Simulation summary

Cu2La in P6/mmm, under 6 GPa by PBEsol => volume 18.3 Å³/atom [experimental value: Cu2La (P6/mmm) at ambient pressure: volume 20.81 Å³/atom (diffraction)]
ZnSiO3 in Ibam, initial symmetry C2/c by SevenNet-0 (machine-learned potential) => shear modulus (Hill average) 28.80 GPa, Young's modulus (Hill average) 79.46 GPa, energy relative to the Ibam structure 0.000 meV/atom, Poisson's ratio (Hill average) 0.379, longitudinal speed of sound in a polycrystal 6.749 km/s, transverse speed of sound in a polycrystal 2.976 km/s
SnFeRu2 in Fm-3m by AM05 => volume 14.4 Å³/atom [experimental value: volume 14.91 Å³/atom (diffraction)]
γ-Mg2SiO4, ε_biax = -3% in the (001) plane, all other strains zero by PBEsol => mean distance to the nearest neighbour 1.757 Å, shortest distance from Mg to its first shell of neighbours 2.004 Å, longest distance from Mg to its first shell of neighbours 2.050 Å